DFT results

DFT-HSE06 run on tetragonal Ga2 Mn1 Se4 (I-4) finished: largest atomic moment = 4.42 μB, magnetisation = 0.00 T, lead of parallel spins over the best other order = -4 meV per magnetic atom [measured: ordered moment 4.8 μB (for Mn, neutron powder diffraction at 4.2 and 3 K)]
DFT-r2SCAN run on monoclinic Ge2 Sc7 Te2 (C2/m) (remark: the magnetic order is undecided) finished: largest atomic moment = 0.29 μB, magnetisation = 0.07 T, size of the spin polarisation at Fermi level = 15 %, lead of parallel spins over the best other order = 2 meV per magnetic atom